At the WC level, B1 strontium sulphide (+1% uniaxial strain along [001]) shows a theoretical band gap of 2.41 eV. As measured, unstrained SrS (Fm-3m) has a band gap of 4.32 eV (an indirect gap, at an unstated temperature).
According to B3LYP, rocksalt lead(II) telluride (space group Fm-3m) has a theoretical band gap of 1.63 eV. Experimentally, PbTe (Fm-3m) has a band gap of 0.32 eV (rock salt, 300 K).
At the DFT-LDA level, ordered InP0.2As0.8 (space group I-4m2) (+1.5% uniaxial strain along [110]) shows a theoretical band gap of 0.00 eV.
At the GGA-PBE level, Mn2ZnAl (space group P4/mmm) (+1.6% uniaxial strain along [001], other dimensions held) shows a theoretical band gap of 0.00 eV.